Simulation summary

DFT (PBE) gives Au_Pt (site 3 of 3) in Ru5Pt3 (Pmm2) (8.33% Au doping) a density of states within about 0.4 eV of the Fermi level of 1.188 states/eV per atom. revTPSS predicts that N_C (site 1 of 6) in NbSiC2 (P3m1) (16.7% N doping) has a density of states within about 0.4 eV of the Fermi level of 0.392 states/eV per atom. r2SCAN+D3(BJ) predicts that a neutral H interstitial in MoTe2 (P21/m) (24-atom cell) has a density of states within about 0.4 eV of the Fermi level of 0.324 states/eV per atom. DFT (PBE) predicts that Ge_P in rocksalt ErP (12.5% Ge doping) (remark: doubtful: the cells may be in different spin or electronic states, so their differences needn't come from the stated change) has a density of states within about 0.4 eV of the Fermi level of 1.830 states/eV per atom, a spin polarisation near the Fermi level of -73.12 %, a net spin moment of the cell of 21.95 μB and a largest spin moment on one atom of 2.735 μB. BLYP predicts that Ag_Pt in PtPd2NiSi2 (P-4m2) (on 1 of 4 sublattice sites) has a density of states within about 0.4 eV of the Fermi level of 0.459 states/eV per atom. PBE+D3(BJ) gives a neutral S vacancy (site 4 of 5) in TaMo3S5Te3 (Pm) (24-atom cell) a density of states within about 0.4 eV of the Fermi level of 0.289 states/eV per atom. r2SCAN+rVV10 predicts that Zr3NbN4 (Cmmm) has a density of states within about 0.4 eV of the Fermi level of 0.350 states/eV per atom. DFT (PBE) predicts that FeNi6 (R-3m) has a density of states within about 0.4 eV of the Fermi level of 1.369 states/eV per atom, a spin polarisation near the Fermi level of -61.06 % and a largest spin moment on one atom of 2.540 μB. DFT (r2SCAN) predicts that KBi2 (Fd-3m) (remark: doubtful: the k-mesh, or the interpolation on it, may be too coarse) has a density of states within about 0.4 eV of the Fermi level of 0.266 states/eV per atom. DFT (PBE) gives CoNi2Si6 (P-3m1) a density of states within about 0.4 eV of the Fermi level of 0.209 states/eV per atom. DFT (PBEsol) gives neutral Ca_Mg (12-fold site) in hexagonal Laves phase CaMg2 (36 atoms/cell) a density of states within about 0.4 eV of the Fermi level of 0.692 states/eV per atom. DFT (PBEsol) gives Si substituting for As in ThCr2Si2-type BaRu2As2 (I4/mmm) (3.85% Si) a density of states within about 0.4 eV of the Fermi level of 0.396 states/eV per atom. DFT (PBE) predicts that Mg_Si (site 1 of 6) in SiSn (P3m1) (16.7% Mg doping) has a density of states within about 0.4 eV of the Fermi level of 0.225 states/eV per atom. DFT (r2SCAN) gives neutral V_Si (next to 4 Ni) in CoNi3Si8 (Cmmm) (24 atoms/cell) a density of states within about 0.4 eV of the Fermi level of 0.243 states/eV per atom. r2SCAN+D3(BJ) predicts that P_S (site 6 of 8) in NbW2MoS8 (Cm) (12.5% P doping) has a density of states within about 0.4 eV of the Fermi level of 0.379 states/eV per atom. PW91 gives Ga substituting for Co in Co2Pd (P-3m1) (under -1% of biaxial strain in the (0001) plane ({111} on the underlying cubic axes), 25% Ga) a density of states within about 0.4 eV of the Fermi level of 0.951 states/eV per atom, a spin polarisation near the Fermi level of -50.87 %, a net spin moment of the cell of 5.22 μB and a largest spin moment on one atom of 1.791 μB. PBE+D3(BJ) predicts that Hf3NbS8 (P2/m) has a density of states within about 0.4 eV of the Fermi level of 0.241 states/eV per atom. DFT (PBE) predicts that Sb_Te (site 4 of 4) in Mo3ReTe8 (Pmm2) (6.25% Sb doping) has a density of states within about 0.4 eV of the Fermi level of 0.420 states/eV per atom. DFT (PBEsol) gives Br_Se in Ni2TlSe2 (I4/mmm) (on 1 of 10 sublattice sites) a density of states within about 0.4 eV of the Fermi level of 0.709 states/eV per atom. optB88-vdW predicts that Hf3MoN2 (C2) has a density of states within about 0.4 eV of the Fermi level of 0.515 states/eV per atom. vdW-DF-cx predicts that V2TaNbO8 (C222) has a density of states within about 0.4 eV of the Fermi level of 0.512 states/eV per atom, a spin polarisation near the Fermi level of 90.72 % and a largest spin moment on one atom of 1.727 μB. DFT (PBE) gives TaMoCo4 (F-43m) a density of states within about 0.4 eV of the Fermi level of 1.615 states/eV per atom. DFT (PBEsol) predicts that Nb (Im-3m) has a density of states within about 0.4 eV of the Fermi level of 1.352 states/eV per atom, a Drude plasma energy (mean over directions) of 9.440 eV and a resistivity times mean free path, ρλ (mean over directions) of 3.826 10⁻¹⁶ Ω m². Experimentally, it has a plasma energy of 7.21 eV (from infrared Drude fit, optical) and a product of resistivity and mean free path of 3.72 10⁻¹⁶ Ω m² (the material constant of Mayadas et al.). DFT (PBEsol) gives W (Im-3m) a density of states within about 0.4 eV of the Fermi level of 0.484 states/eV per atom.